Calculations on ordered Ge₂.₅Si₀.₅N₄ in I4̄ with DFT-LDA (remark: doubtful) yield a hole mass (harmonic mean over directions) of 1.427 m_e. With r2SCAN meta-GGA, we obtain for In2AsSb in P3m1 (at 1.5 GPa) a lowest optical phonon at the zone centre (negative if imaginary) of 33.17 cm⁻¹. Calculations on RbKH4N2 in Pm with PBE+D3(BJ) (remark: doubtful) yield a hole mass (harmonic mean over directions) of 1.518 m_e. Calculations on EuScAl₈ in C2/m (-0.75% uniaxial deformation along [010]) with DFT-LDA yield a volume of 19 Å³ per atom. Calculations on Sn₂ZrHfO₆ in R3m with MACE-MPA-0 (machine-learned potential) yield a bulk modulus of 116 GPa. Calculations on CsSnI₂Br perovskite in P4/mmm (Pmmm ordered phase) with DFT (PBEsol) yield a volume of 44 Å³ per atom. With DFT (PBE), we obtain for Ni₂GeNb in Pmmn a density of 8.630 g/cm³, a mean distance to the nearest neighbour of 2.504 Å, a lattice constant a of 3.994 Å, a lattice constant b of 5.148 Å, a lattice constant c of 5.296 Å and a mean distance from the Nb site to its 6 nearest neighbours of 2.680 Å. With DFT (PBE), we obtain for Li₂Pt in P6₃/mmc a density of 8.280 g/cm³, a mean distance to the nearest neighbour of 2.527 Å, a lattice constant a of 4.332 Å, a lattice constant c of 5.158 Å and a mean distance from the Li site to its first shell of neighbours of 2.731 Å. With PW91, we obtain for ZrTiPd₂Sn₂ in P4̄m2 (remark: doubtful) an electron effective mass of 0.69 electron masses. Calculations on RhPb in P6₃/mmc with r2SCAN meta-GGA yield a theoretical band gap of 0.0 eV. Calculations on AlB₃N₂P₂ in Cm with vdW-DF2 (remark: doubtful: it includes the strain energy of another functional's geometry) yield a formation energy of -0.6 eV per atom. Calculations on CdPt₃ in Pm3̄m (with the lattice vectors of MnPt₃) with AM05 yield a theoretical band gap of 0.0 eV. Calculations on ordered Hf₀.₅Zr₀.₅ in P6̄m2 ((0001) in-plane biaxial strain of +2%, no out-of-plane cell relaxation) with DFT-LDA (remark: without LO-TO splitting) yield a highest zone-center phonon of 134 cm⁻¹. Calculations on CdCoO₂ in P4̄m2 with DFT-LDA (remark: not the ground state; without LO-TO splitting) yield a highest zone-center phonon of 501 cm⁻¹. Calculations on Ga2AlAs3 in Imm2 (+1.6% uniaxial strain along [010]) with GW (G0W0@PBE) yield a theoretical smallest direct gap of 1.333 eV. With PBE+D3(BJ), we obtain for TiSnS₄ in P3̄m1 (+1.2% isotropic strain within the (0001) plane) a lattice constant a of 3.573 Å, a lattice constant c of 11.27 Å, a density of 3.931 g/cm³, a mean distance to the nearest neighbour of 2.508 Å, a shortest distance from S to its first shell of neighbours of 2.459 Å and a longest distance from S to its first shell of neighbours of 2.557 Å. Calculations on Ga3AlO6 in Cm (-0.75% uniaxial strain along [001]) with DFT (PBE) yield a longest distance from Ga to its first shell of neighbours of 2.116 Å and a mean transverse strain of 0.228 %. Calculations on Hf2ZrAl in Pmm2 (+1.6% biaxial strain in the (010) plane) with r2SCAN meta-GGA yield a density of states within about 0.2 eV of the Fermi level of 0.772 states/eV per atom and a mean Fermi velocity of 2.975 10⁵ m/s. Calculations on CaPbTi₂O₆ in P4mm with HSE06 hybrid DFT yield a theoretical smallest direct gap of 3.858 eV. With DFT (PBE), we obtain for GaAlSbBi in Pmm2 (remark: without LO-TO splitting) a highest zone-center phonon of 295 cm⁻¹. Calculations on Sr₂CdGaBi₄ in I4̄m2 with PET-OMAD-S (machine-learned potential) yield a formation energy of -0.5 eV per atom. With DFT (PBEsol), we obtain for SbNbO₄ in Cmmm a volume of 13 Å³ per atom. Experimentally, SbNbO4 (Pna21) has a volume of 13.47 Å³/atom (diffraction). With DFT (PBE), we obtain for AuIn in Cmmm (P = 6 GPa) a lattice constant a of 5.227 Å, a lattice constant b of 5.229 Å, a lattice constant c of 2.910 Å, a density of 13.02 g/cm³, a mean distance to the nearest neighbour of 2.910 Å and a shortest distance from Au to its first shell of neighbours of 2.910 Å. Calculations on B₂CS in R3m ((112̄0) in-plane biaxial strain of +2.4%, no out-of-plane cell relaxation) with DFT (PBEsol) yield an energy relative to the unstrained cell of 11.62 meV/atom and a mean in-plane stress, positive in tension of 8.250 GPa. With DFT (PBEsol), we obtain for K₃CuCr₂O₈ in P3̄m1 a lowest optical phonon at the zone centre (negative if imaginary) of 55.88 cm⁻¹. With DFT (PBE), we obtain for LaYLu₂O₆ in Pm (-1% uniaxial deformation along [100]) a hole mass (harmonic mean over directions) of 1.141 m_e, an energy relative to the unstrained cell of 0.586 meV/atom and a uniaxial stress, positive in tension of -1.164 GPa. With HSE06@PBE, we obtain for ordered GaSe₀.₅S₀.₅ in P6̄m2 (+2% uniaxial deformation along [11̄00]) a theoretical smallest direct gap of 1.611 eV. With PBE+D3(BJ), we obtain for TiSSe in P3m1 a density of 4.561 g/cm³, a mean distance to the nearest neighbour of 2.451 Å, a lattice constant a of 3.418 Å, a lattice constant c of 5.719 Å and a mean distance from the Ti site to its 6 nearest neighbours of 2.477 Å. Calculations on LiPd₂Zn in Fm3̄m with DFT (PBE) yield a volume of 14 Å³ per atom. Calculations on InScAl₂O₆ in P2₁/c with DFT (PBEsol) yield a formation energy of -2.7 eV per atom. Calculations on RuNi3Ge2Si2 in Pm with DFT (PBE) yield a lattice constant a of 5.538 Å, a lattice constant b of 3.155 Å, a lattice constant c of 6.120 Å, a density of 7.432 g/cm³, a mean distance to the nearest neighbour of 2.351 Å and a β of the conventional cell of 90.58 °. With rSCAN, we obtain for Nb4Cr4CN3 in Amm2 a density of states within about 0.4 eV of the Fermi level of 0.395 states/eV per atom.